Calculated properties

Q: What does PET-OMAD-S (machine-learned potential) give for Co4Ga3Sn (P4/mmm) (+1.5% strain applied along the [100] axis)?
A: The volume per atom is 12.3 Å³/atom.

Q: What does GGA-PBEsol give for ordered Hg0.4Cd0.6S0.6Se0.4 (Imm2)?
A: The volume per atom is 26.4 Å³/atom.

Q: What does r²SCAN give for Bi4La3Pt3 (I-43d) (biaxially strained by -1% in the (001) plane)?
A: The volume per atom is 26.5 Å³/atom.

Q: What does PET-OMAD-S (machine-learned potential) give for Li8Pt (I4/mmm) (biaxially strained by -2.4% in the (001) plane)?
A: The volume per atom is 16.2 Å³/atom.

Task: estimate the GGA-PBEsol result for Ag2AlCuSe4 (I-4) (+2.4% strain applied along the [001] axis).
Answer: volume per atom 23.2 Å³/atom

Task: estimate the PET-OMat-S (machine-learned potential) result for Co2Cr (Cm) (8 GPa).
Answer: volume per atom 10.4 Å³/atom

Q: What does HSE give for ordered Mg0.5Zn0.25Cd0.25Se0.25Te0.75 (Pm)?
A: The volume per atom is 31.1 Å³/atom.

Q: What does PET-OMat-S (machine-learned potential) give for Mn4Mo5Nb (P4/mmm)?
A: The volume per atom is 14.2 Å³/atom.

Q: What does PET-OMat-S (machine-learned potential) give for ordered In2.5Al0.5N2P (P3m1) (+1% strain applied along the [11-20] axis)?
A: The volume per atom is 18.2 Å³/atom.

Task: estimate the GGA-PBEsol result for Co3N2 (I4/mmm).
Answer: volume per atom 8.7 Å³/atom

Task: estimate the r²SCAN result for ordered Nb3Mo0.25W0.75 (I4/mmm) (biaxially strained by +1% in the (001) plane).
Answer: volume per atom 17.5 Å³/atom

Task: estimate the GGA-PBEsol result for molybdenum digermanide (P6222) (biaxially strained by -1.5% in the (0001) plane).
Answer: volume per atom 14.5 Å³/atom
In experiments on unstrained MoGe2 (Pnma), the volume is 15.65 Å³/atom (diffraction).